We ran PET-MAD-S 1.6 (machine-learned potential) on a Zr atom occupying a Hf lattice site (next to 10 Hf and 2 In) in Hf$_{5}$In [P$\bar{6}$2m, hexagonal] (1 in 30) and found that its ΔE$_{sub}$ is -0.03 eV. When a neutral Ge-on-P antisite in a sheet of GeP (48-atom cell) is calculated with PBEsol (remark: doubtful: a missing or small moment may come from starting with too little spin, or none), the electron work function is 5.56 eV. We ran r2SCAN on the (101) surface of RbCaCl3 [P4/mbm] (8.7 Å film) and found that its calculated E$_{gap}$ is 5.46 eV. We ran r2SCAN on a substitutional Sr dopant in rhombohedral Bi [R$\bar{3}$m, rhombohedral] (1 in 32) and found that its length of lattice vector a is 4.523 Å, its lattice parameter c is 12.43 Å, its mean dopant–neighbour distance over the 6 closest atoms is 3.438 Å and its relative change in volume per atom is -0.180 %. When Ta$_{2}$TiVFe$_{2}$ [C2/m, monoclinic] is calculated with PET-OMat-S (machine-learned potential), the arithmetic mean of the Voigt and Reuss shear moduli is 71.14 GPa, the E$_{Hill}$ is 189.5 GPa, the TaVFe–TaTiFe mixing energy (Imma endmembers as reference) is 8.266 meV/atom, the Hill-averaged Poisson ratio is 0.332, the speed of sound (longitudinal, polycrystalline) is 5.067 km s⁻¹ and the transverse elastic wave velocity in the polycrystal is 2.543 km s⁻¹. We ran r2SCAN on a Cl atom occupying a Se lattice site in K$_{2}$Sc$_{2}$Bi$_{2}$Se [I4/mmm, tetragonal] (1 in 5) and found that its DOS near E$_{F}$ (about ±0.4 eV) is 0.241 states/eV per atom. We ran r2SCAN on a Li$_{2}$SrAsH(100) slab [Cmcm, orthorhombic] (6.3 Å film) and found that its VBM depth below vacuum is 3.99 eV. We ran HSE06 on a K$_{3}$Cl$_{2}$I(11$\bar{2}$0) slab [P$\bar{3}$m1, trigonal] (6.9 Å film) and found that its calculated E$_{gap}$ is 4.37 eV. When a NbW$_{2}$(10$\bar{1}$0) slab [P$\bar{3}$m1, trigonal] (15.6 Å film) is calculated with PBEsol, the DOS near E$_{F}$ (about ±0.2 eV) is 0.682 states/eV per atom. We ran HSE06 on the (010) surface of FeCoPt2 [Cm] (8.0 Å film) and found that its electron work function is 4.58 eV. We ran r2SCAN+D3(BJ)-ATM on Pd substituting for Ga in alpha-Ga2O3 [R-3c] (1 in 16) and found that its calculated gap between the highest occupied and lowest unoccupied levels is 0.848 eV. When Cs2AgIrCl6 [Fm-3m] is calculated with PBEsol, the lowest q = 0 optical phonon frequency ν$_{opt}$ (minus sign if imaginary) is 50.79 1/cm. We ran CAM-B3LYP on InSiS$_{3}$ [P$\bar{3}$1m, trigonal] and found that its calculated width of the largest electronic gap close to E$_{F}$ is 4.748 eV and its calculated gap between the highest occupied and lowest unoccupied levels is 4.748 eV. When a neutral Hf vacancy defect in LaHf$_{2}$Zn$_{9}$ [R$\bar{3}$m, rhombohedral] (36-atom cell) is calculated with r2SCAN, the DOS near E$_{F}$ (about ±0.4 eV) is 0.527 states/eV per atom. When a neutral Al vacancy defect in YbCuAl$_{2}$ [C2/m, monoclinic] (36-atom cell) is calculated with PBEsol, the avg. 1NN radial relaxation around the defect (+ outward, − inward) is -0.033 Å and the maximum change in position of a host atom is 0.135 Å. When a neutral Al-on-Sc antisite in Sc$_{2}$Ga$_{2}$AlN$_{5}$ [C2/m, monoclinic] (30-atom cell) is calculated with HSE06, the calculated width of the largest electronic gap close to E$_{F}$ is 3.100 eV and the calculated gap between the highest occupied and lowest unoccupied levels is 3.100 eV. We ran r2SCAN on a La atom occupying a W lattice site (site 2 of 2) in gamma-WO$_{3}$ (1 in 8) (remark: doubtful) and found that its net spin magnetic moment per cell is 1 μ_B. We ran MS1 on PbGeSi$_{14}$C$_{4}$ [P1, triclinic] (remark: doubtful: it includes the strain energy of another functional's geometry) and found that its GeSi$_{7}$C$_{2}$–PbSi$_{7}$C$_{2}$ mixing energy (Cm endmembers as reference) is 0.446 meV/atom. When a Ni atom occupying an In lattice site in pyrochlore In$_{2}$Ge$_{2}$O$_{7}$ (1 in 8) is calculated with r2SCAN+rVV10, the ΔE$_{sub}$ is 3.51 eV. When a SrTiN$_{2}$(100) slab [P4/nmm, tetragonal] (17.3 Å film) is calculated with r2SCAN, the electron affinity is 2.14 eV. We ran PBEsol on a neutral Zn vacancy defect (site 1 of 8) in Zn$_{8}$SSe$_{7}$ [P3m1, trigonal] (48-atom cell, from the pure elements) and found that its defect formation energy is 3.26 eV. When a 2D sheet of SrGe$_{2}$I$_{6}$ [C2/m, monoclinic] (2 layers) is calculated with LDA, the calculated direct band gap is 2.365 eV. When Ga$_{5}$P$_{3}$As$_{2}$ [Imm2, orthorhombic] is calculated with LDA, the calculated E$_{gap}$ is 0.95 eV. Measurements on GaAs0.4P0.6 (alloy, F-43m) find a band gap of 2.1 eV (300 K). We ran HSEsol+SOC on BaSI [C2/m, monoclinic] (remark: doubtful) and found that its average electron effective mass is 0.70 m₀. We ran r2SCAN+SOC on BaCoSi2 [Pmmn] and found that its DOS near E$_{F}$ (about ±0.4 eV) is 0.504 states/eV per atom. We ran PBEsol+DMFT on Be substituting for Mn in MnAl [Pm-3m] (12.5% Be) and found that its long-time d-shell moment in the paramagnet (maximum over sites) is 2.371 μ_B and its max. instantaneous d moment is 2.799 μ_B. When a Pb atom occupying an In lattice site in InPO$_{4}$ [I4$_{1}$/amd, tetragonal] (1 in 8) is calculated with WC, the net spin magnetic moment per cell is 0.949 μ_B and the maximum site-projected spin moment is 0.298 μ_B. When a Ga atom occupying a Pt lattice site in CrPt$_{4}$PdP [P4/mmm, tetragonal] (1 in 16) is calculated with PBEsol+DMFT, the long-time d-shell moment in the paramagnet (maximum over sites) is 4.008 μ_B and the max. instantaneous d moment is 4.150 μ_B. When a BaScAuTe$_{3}$(010) slab [P2$_{1}$/m, monoclinic] (13.0 Å film) is calculated with PBEsol, the γ$_{surf}$ is 0.50 J m⁻². We ran r2SCAN on a Sb atom occupying a Se lattice site (site 1 of 4) in Pt$_{5}$Se$_{8}$Te$_{2}$ [P$\bar{1}$, triclinic] (1 in 16) and found that its DOS near E$_{F}$ (about ±0.4 eV) is 0.227 states/eV per atom. We ran HSE06+D3(BJ) on TiSnSe2Te2 [P2/m] and found that its DOS near E$_{F}$ (about ±0.4 eV) is 0.267 states/eV per atom. When a neutral N-site vacancy in Ca2AgN (calcium silver nitride) [Cmcm] (supercell of 32 atoms) is calculated with HSE06, the calculated gap between the highest occupied and lowest unoccupied levels is 0.000 eV.